Computed values

When TaMo (Cmmm) is calculated with GGA-PBEsol, the density of states within about 0.2 eV of the Fermi energy is 0.663 states/eV per atom, the Fermi-surface average of vF is 7.006 10⁵ m/s, the Hill shear modulus is 86.32 GPa, the polycrystalline Young's modulus (Hill) is 231.5 GPa, the Voigt-Reuss-Hill Poisson ratio ν_VRH is 0.341 and the aggregate compressional wave velocity VP is 5.045 km s⁻¹.

When Zn7Cu3 (C2) (cell parameters taken from Au7Cu3) is calculated with GGA-PBE, the density of states within about 0.2 eV of the Fermi energy is 0.318 states/eV per atom.

We ran AM05 on Hf4AlGeC2 (P-6m2) (cell parameters taken from Ti4AlGeC2) and found that its density of states within about 0.2 eV of the Fermi energy is 0.340 states/eV per atom.

We ran GFN1-xTB (tight binding) on Ge3C (P-4m2) (+1% uniaxial strain along [100]) and found that its density of states within about 0.2 eV of the Fermi energy is 0.066 states/eV per atom, its strain energy is 0.712 meV/atom and its tension-positive uniaxial stress is 1.234 GPa.

When Pd (Fm-3m) is calculated with GGA-PBE, the density of states within about 0.2 eV of the Fermi energy is 2.246 states/eV per atom, the Fermi-surface average of vF is 2.748 10⁵ m/s, the Hill shear modulus is 42.81 GPa, the polycrystalline Young's modulus (Hill) is 118.4 GPa, the second-order elastic constant C11 is 200.7 GPa and the second-order elastic constant C44 is 63.26 GPa. As measured, Pd (Fm-3m) has a shear modulus of 44.1 GPa (polycrystal, 293 K), a Young's modulus of 121 GPa, a C11 of 227.1 GPa (fcc, 298 K) and a C44 of 72 GPa (cubic, single crystal, 298 K, adiabatic).

We ran GGA-PBEsol on Ta4N5 (I4/m) and found that its density of states within about 0.2 eV of the Fermi energy is 0.170 states/eV per atom.

When HfMo2CN2 (P-3m1) is calculated with GGA-PBE, the density of states within about 0.2 eV of the Fermi energy is 0.503 states/eV per atom.

We ran GGA-PBEsol on B20 MnSi and found that its density of states within about 0.2 eV of the Fermi energy is 0.689 states/eV per atom, its spin polarization P close to the Fermi level is -34.79 % and its maximum site-projected spin moment is 0.896 μ_B. Experiment gives MnSi (P213) an ordered moment of 0.4 μB (cubic B20, for Mn, 0 K).